[rev-vdW-DF2] Ac4SiGeI4 (P2/m): lattice parameter a = 8.005 Å, b = 4.630 Å, unit cell dimension c = 11.29 Å, density ρ = 6.191 g/cm3, mean NN distance = 3.271 Å, angle β between the conventional lattice vectors a and c = 103.6 deg
[r²SCAN] Hf2Pd3Au4 (C2/m), +2.4% uniaxial strain along [010]: lattice parameter a = 9.272 Å, b = 4.093 Å, unit cell dimension c = 8.632 Å, density ρ = 15.90 g/cm3, mean NN distance = 2.810 Å, shortest Pd–X distance (X in the first shell) = 2.771 Å
[r²SCAN] barium aluminum zirconium oxide BaAl2ZrO6 (P21/c), at 10 GPa (remark: doubtful: two programs disagree under PBEsol): conduction-band effective mass = 0.88 mₑ
[AM05] LuGe3 (Cmcm): calculated VBM–CBM gap = 0.00 eV
[PET-OMat-S (machine-learned potential)] intermetallic HfFeCoIn (F-43m): V/N = 15.1 Å^3/atom
[r²SCAN] NbSn2 (P6422): density of states within about 0.2 eV of the Fermi energy = 0.543 states/eV per atom, E − E(Fddd) = 37.34 meV/atom
[HSE06] CuNbO3 (C2/m), +4.5% uniaxial strain along [100], other dimensions held: calculated direct band gap = 2.378 eV, elastic strain energy = 9.547 meV/atom, stress along the uniaxial loading direction (positive for tension) = 5.395 GPa [observed: unstrained CuNbO3 (C2/m): smallest direct gap 2.09 eV (powder, diffuse reflectance)]
[HSE06] Ta5C3Sb2 (R-3m): V/N = 14.6 Å^3/atom
[TM] Ti3VC2P2 (P-6m2), P-6m2 ordering, 15% unlike pairs: density of states within about 0.4 eV of the Fermi energy = 0.435 states/eV per atom
[PET-MAD-S 1.6 (machine-learned potential)] CaInF6 (Fm-3m): E_f = -2.86 eV/atom
[PBEsol] Au6Si2O7 (C2/m): V/N = 14.7 Å^3/atom
[PBEsol+DMFT] intermetallic ZrTiCoIn (P4mm): largest screened d-shell local moment in the paramagnetic phase = 0.311 μ_B, largest instantaneous d-electron local moment = 1.633 μ_B, mass enhancement m*/m = 1.273